GaAl3As3Sb (space group R3m, #160) by LDA -> K_0 68 GPa
GaAlPSb (space group Pmm2) by r2SCAN+D3(BJ) -> K_0 72 GPa
PbPt3S4 (space group Pmmm) by PET-OMAD-S (machine-learned potential) -> K_0 84 GPa
stishovite (silicon dioxide) (space group P42/mnm, #136), 5 GPa by PBEsol -> K_0 319 GPa [experiment: SiO2 (stishovite, P42/mnm) at ambient pressure: bulk modulus 298 GPa (isothermal, derived from shock data, shock Hugoniot data)]
wurtzite indium(III) arsenide (space group P63mc, #186) by PBE+D3(BJ) -> K_0 54 GPa [experiment: InAs (zincblende, F-43m): bulk modulus 60 GPa]
BiMn2SbO6 (space group R3) by PET-OMat-S (machine-learned potential) -> K_0 77 GPa
RuNi4Si10 (space group Immm, #71) by PET-OMat-S (machine-learned potential) -> K_0 156 GPa
Mg2ZrTiO6 (space group P4/mmm, #123) by AM05 -> K_0 177 GPa
In2ScAlO6 (space group R-3, #148) by SevenNet-l3i5 (machine-learned potential) -> K_0 147 GPa
Bi2AlFeO6 (space group R3) by PBEsol (remark: not the ground state) -> K_0 126 GPa
rock-salt RbH (space group Fm-3m) by PBEsol -> K_0 13 GPa [experiment: bulk modulus 10 GPa (powder, high-pressure X-ray diffraction)]
TiPdSn (space group F-43m), on the lattice of HfPdSn by PET-MAD-S 1.6 (machine-learned potential) -> K_0 89 GPa
TiSnS3Se (space group P3m1, #156) by rVV10 -> K_0 37 GPa
LaYV2O6 (space group Pmn21, #31) by SevenNet-0 (machine-learned potential) -> K_0 154 GPa
Sn2GeSiO8 (space group P2/m, #10) by rigid-ion Morse (force field) -> K_0 253 GPa
Sc3GaC (space group Pm-3m, #221) by PBEsol -> K_0 108 GPa
ZrNbCN (space group P4/mmm, #123) by MACE-MPA-0 (machine-learned potential) -> K_0 289 GPa
CoPtPdNi (space group Cmmm, #65) by EAM (force field) -> K_0 208 GPa
SnSi5C6 (space group P3m1, #156) by GFN1-xTB (tight binding) -> K_0 201 GPa
RbKMg2F6 (space group Fm-3m, #225) by vdW-DF2 -> K_0 69 GPa
Ni4CuAl3 (space group P4/mmm, #123) by PET-OMat-S (machine-learned potential) -> K_0 164 GPa
ZrTi2VSi4 (space group Pmmm, #47) by LDA -> K_0 152 GPa
cubic barium tin oxide, optimized from Pm-3m input geometry by PBEsol -> K_0 150 GPa [experiment: bulk modulus 145.8 GPa (polycrystal, 95% dense, ultrasonic pulse-echo)]
rock-salt TiN (space group Fm-3m) by PBE -> K_0 279 GPa [experiment: bulk modulus 292 GPa]